formula	symmetry	case	theory	remark	result	experiment
colquiriite LiCaAlF6	-	-	hybrid DFT (HSE06)	-	calculated lowest direct bandgap 9.945 eV	band gap = 12.65 eV (single crystal, synchrotron VUV reflection and luminescence excitation spectra)
ordered Ga0.75Al0.25Sb	Cm, #8	(001)-plane biaxial strain: +1.2%	DFT (PBEsol)	-	first-shell Sb bond distance (max.) 2.688 Å; lattice strain Δd/d_0 of the (001) planes -0.901 %	-
HfTaO4	P2_1/c, #14	-	MACE-MPA-0 (machine-learned potential)	-	lowest Γ-point phonon frequency excluding acoustic modes (imaginary reported as negative) 53.29 cm⁻¹	-
Au4InBi	R3, #146	-3% [0001] uniaxial strain	DFT (PBEsol)	without LO-TO splitting	highest phonon wavenumber at q = 0 (without LO–TO splitting) 192 cm⁻¹	-
CsInSeTe	Fmmm	-	PET-OMAD-S (machine-learned potential)	-	E_f -0.8 eV atom⁻¹	-
Sc5In2N7	I4/mmm, #139	3 GPa	PET-OMat-S (machine-learned potential)	-	volume 12 A^3/atom	-
Ta5NbC6	Pmmm	+0.75% biaxial strain in the (001) plane	PET-MAD-S 1.6 (machine-learned potential)	-	E(ε) − E(0) 1.808 meV per atom; average in-plane stress (tensile positive) 3.419 GPa	-
ordered GaP0.5As0.5	P3m1, #156	(0001)-plane biaxial strain: +0.8%	DFT (PBEsol)	without LO-TO splitting	highest phonon wavenumber at q = 0 (without LO–TO splitting) 347 cm⁻¹	-
CrCuInAl	P4mm	-	DFT (LDA)	not the ground state; doubtful: it includes the strain energy of another functional's geometry	E_f 0.2 eV atom⁻¹	-
RuNiSi2	P4/mmm, #123	3 GPa	PET-OMat-S (machine-learned potential)	without LO-TO splitting	highest phonon wavenumber at q = 0 (without LO–TO splitting) 444 cm⁻¹	-
Tl6ClBr5	C2/m	-	DFT (PBEsol)	doubtful	m_h* (harmonic average over directions) 0.320 m0	-
ordered W0.5Mo0.5Te2	-	sheet	hybrid DFT (HSE06)	-	electron affinity 3.6 eV	-
W2Mo2S7Se	Pm, #6	-1.5% biaxial (001) strain at constant perpendicular cell length	GFN1-xTB (tight binding)	-	m_h* (harmonic average over directions) 0.834 m0; E(ε) − E(0) 5.341 meV per atom; average in-plane stress (tensile positive) -3.381 GPa	-
B2 LiHg	-	-	PBE+D3(BJ)	-	density of states within about 0.2 eV of the Fermi energy 0.290 states/eV per atom; mean Fermi velocity ⟨v_F⟩ 12.01 10⁵ m/s	-
AgZn2GaO4	P2/m, #10	+1.2% [001] uniaxial strain	PET-OMat-S (machine-learned potential)	-	E(ε) − E(0) 0.580 meV per atom; σ (uniaxial, tension positive) 1.349 GPa	-
ordered AlP0.375As0.625	P2, #3	-	GFN1-xTB (tight binding)	-	lowest Γ-point phonon frequency excluding acoustic modes (imaginary reported as negative) 69.18 cm⁻¹	-
In3GaSe3S	-	sheet, isotropic in-plane strain of -0.75%	HSE06@PBE	-	valence band maximum below the vacuum level 6.5 eV	-
LiBiHf2O6	I-42m, #121	-	DFT (PBE)	-	electron effective mass m* 0.44 m0	-
Ni3P	P63/mmc	on the lattice of Ni3As	revPBE	-	calculated E_gap 0.0 eV	unstrained Ni3P (I-4): band gap = 0 eV (a metal, no gap)
NbIr6Ge6	P6/mmm	-	DFT (r2SCAN)	-	density of states within about 0.4 eV of the Fermi energy 0.367 states/eV per atom	-
NiZnInSn	P3m1, #156	-	DFT (LDA)	-	density of states within about 0.2 eV of the Fermi energy 0.466 states/eV per atom; mean Fermi velocity ⟨v_F⟩ 7.780 10⁵ m/s	-
GeSi4C5	R3m	-	r2SCAN+D3(BJ)	-	calculated E_gap 2.1 eV	-
w-BN	P6_3mc, #186	(0001)-plane biaxial strain: +0.75%	DFT (LDA)	-	m_h* (harmonic average over directions) 0.705 m0	-
Sr3ZrTi2O9	P-3m1, #164	-	WC	-	volume 13 A^3/atom	-
PbCdS2	P3m1, #156	3 GPa	GLLB-SC	-	calculated lowest direct bandgap 2.957 eV	-
SnGeO2	P4/nmm	+1.5% biaxial strain in the (001) plane	rev-vdW-DF2	without LO-TO splitting	highest phonon wavenumber at q = 0 (without LO–TO splitting) 509 cm⁻¹	-
CsCl-type LiPd	-	-	DFT (PBE)	-	elastic stiffness constant C44 42.09 GPa; ν (Hill average) 0.323; longitudinal wave velocity of the polycrystalline aggregate 4.035 km/s; transverse elastic wave velocity in the polycrystal 2.065 km/s; elastic-constant Debye temperature T_D 290.2 K	-
L12 TiPt3	-	-	CHGNet 0.3.0 (machine-learned potential)	-	volume 15 A^3/atom	volume = 14.80 Å³/atom (diffraction)
HoNiPb	Pnma	-	DFT (PBE)	-	volume 21 A^3/atom	-
Mg2CdZnS4	P4mm, #99	-	mBJ	-	electron effective mass m* 0.38 m0	-
La2NiHfO6	P4/mmm, #123	-	DFT (PBEsol)	-	unit-cell parameter a 3.988 Å; lattice parameter c 7.913 Å; calculated density 8.061 g/cc; mean distance to the closest neighbouring atom 2.096 Å	-
Ta2CSi	Pmc21	-	PET-OMAD-S (machine-learned potential)	doubtful: it relaxed to a cell whose proportions differ from the given one's by over 8%	volume 14 A^3/atom	-